Crystal & Symmetry & System & expt. & Functional & Remark & Result \\
\hline
hexagonal manganese sulfide MnS & No. 194 & -3.6% [0001] uniaxial strain & - & GGA-PBE & doubtful & density of states within about 0.2 eV of the Fermi level 0.096 states/eV per atom \\
tetragonal niobium cobalt phosphide Nb$_5$Co$_4$P$_4$ & No. 87 & - & - & GGA-PBE & - & formation energy -0.83 eV/atom \\
orthorhombic Cu-Co-Pt-Ni compound CuCoPtNi & No. 47 & - & - & optB88-vdW & - & net magnetic moment 0.65 μB/atom \\
Sr2BN2Br & R-3m & -1% biaxial strain in the (0001) plane & - & GGA-PBEsol & - & lowest optical phonon at the zone centre (negative if imaginary) 53.41 cm⁻¹; mean electronic relative permittivity 3.712; long-wavelength refractive index (mean over directions) 1.927; birefringence (extraordinary less ordinary index) 0.093 \\
24R-SiC & - & (0001) plane strained biaxially by +3% & unstrained SiC (24-layer polytype, R3m): volume 10.37 Å³/atom (diffraction) & PET-OMAD-S (machine-learned potential) & - & volume 10.9 Å³/atom \\
orthorhombic platinum indium phosphide Pt$_2$InP & No. 31 & - & - & DFT-LDA & - & density of states within about 0.2 eV of the Fermi level 0.309 states/eV per atom \\
rhombohedral scandium aluminum oxide ScAlO$_3$ & No. 161 & (0001) plane strained biaxially by +1.6% & unstrained ScAlO3 (Pnma): volume 9.30 Å³/atom (293 K, diffraction) & DFT-LDA & - & volume 9.7 Å³/atom \\
Cu2CoAl & P-3m1 & +1.5% uniaxial strain along [0001] & - & r2SCAN meta-GGA & - & theoretical band gap 0.00 eV \\
orthorhombic Ti-Ta-Hf-Al compound TiTaHfAl$_9$ & No. 42 & - & - & revTPSS & - & density of states within about 0.4 eV of the Fermi level 0.310 states/eV per atom \\
LiFePO4 & I-4 & no spin & - & PBEsol+U & - & energy relative to the ferromagnetic start 3124 meV per Fe atom \\
rhombohedral AsSbSeTe$_2$ & No. 160 & - & - & PBE+D3(BJ) & - & theoretical smallest direct gap 0.267 eV \\
cubic Li-Pd compound LiPd$_7$ & No. 225 & - & - & GFN1-xTB (tight binding) & - & shear modulus (Hill average) 18.94 GPa; Young's modulus (Hill average) 54.13 GPa; elastic constant C11 145.5 GPa; elastic constant C12 118.5 GPa; elastic constant C44 23.75 GPa; Poisson's ratio (Hill average) 0.429 \\